Computed values

Na3Li3P2 (space group P3m1) by HSE06@PBE → calculated band gap 1.81 eV
GaP by B3LYP → calculated smallest direct gap 3.051 eV [experiment: smallest direct gap = 2.78 eV (E0 end point of the alloy series)]